orthorhombic HfSn3O8 (Cmmm), under an applied pressure of 1.5 GPa by r2SCAN => calculated E_g (direct) 1.749 eV
trigonal ZrSn2SiO8 (P3m1) by r2SCAN (remark: doubtful: it includes the strain energy of another functional's geometry) => E_form -2.2 eV atom⁻¹
zinc-blende AgI by PBE (remark: without LO-TO splitting) => highest phonon wavenumber at q = 0 (without LO–TO splitting) 90 cm-1 [lab value: AgI (P63mc): highest zone-centre phonon 112 cm⁻¹ (nanostructure, Raman scattering)]
zinc-blende GaAs (F-43m), +1.6% strain along the [110] axis, no transverse cell relaxation by bond-order (force field) => E(ε) − E(0) 2.383 meV atom⁻¹, uniaxial stress (+ tensile, − compressive) 2.070 GPa
tetragonal MgZnSe2 (P4/mmm) by PBEsol => C44 39.12 GPa, Poisson's ratio (Hill) 0.242, longitudinal acoustic velocity (polycrystalline average) 5.024 km s⁻¹, isotropic aggregate V_S 2.929 km s⁻¹, θ_D^el 357.3 K
trigonal Ti2S2SeTe (P3m1) by PBE+D3(BJ) => cell volume per atom 21 Å³/atom
B2NP (R3m) by PBEsol (remark: doubtful: the gap is so narrow that the bands may be crossed or inverted) => calculated band gap 0.1 eV
Zr3Si3N8 (P-6) by PET-OMAD-S (machine-learned potential) => E_form -1.2 eV atom⁻¹
monoclinic Cs4As3Cl3 (Cm), +1% (001) biaxial strain by HSE06@PBE => calculated band gap 1.0 eV
MgCdSnGeO6 (R3), -1.5% biaxial strain in the (0001) plane by PET-OMat-S (machine-learned potential) => cell volume per atom 11 Å³/atom
AuCo4AlS8 (F-43m), at 4 GPa by PBE => a-axis length 9.570 Å, calculated density 5.428 g/cm^3, nearest-neighbor distance averaged over all atoms 2.242 Å, ⟨d⟩ from the Al site to its 4 NNs 2.284 Å
tetragonal NaMgAs (P4/nmm), +2.4% (001) biaxial strain by revPBE+D3(BJ) => lowest q = 0 optical phonon frequency ν_opt (minus sign if imaginary) 93.47 cm-1
NaHgP (P4/nmm) by PBEsol => E_form -0.1 eV atom⁻¹
wurtzite CuI, uniaxial strain ε = +1% along [0001] by GFN1-xTB (tight binding) => E(ε) − E(0) 0.629 meV atom⁻¹, uniaxial stress (+ tensile, − compressive) 0.680 GPa
trigonal In3GaSe4 (P3m1) by PBE+D3(BJ) (remark: without LO-TO splitting) => highest phonon wavenumber at q = 0 (without LO–TO splitting) 256 cm-1
VCrCl6, sheet, +1% uniaxial strain in its plane, at right angles to a shortest lattice vector by PBE => E_vac − E_CBM 5.7 eV